Compound	Case	Functional	Result	expt.
argutite (GeO2)	applied [001]–[100] shear of +5.4%	MACE-MPA-0 (machine-learned potential)	elastic strain energy 12.18 meV atom⁻¹; shear stress 7.376 GPa	-
L21 Co2FeAl	+1.5% axial strain in the [111] direction	LDA	near-Fermi-level density of states (DOS, window half-width ≈ 0.2 eV) 0.377 states/eV per atom; average band velocity magnitude at EF 4.771 10⁵ m/s; spin polarization around the Fermi energy 22.50 %; maximum spin magnetic moment on a single atom 2.642 Bohr magnetons	CoFe0.5Al0.5 (Pm-3m): ordered moment 2.68 μB (film, 10 nm, for Fe, 300 K, XMCD sum rules)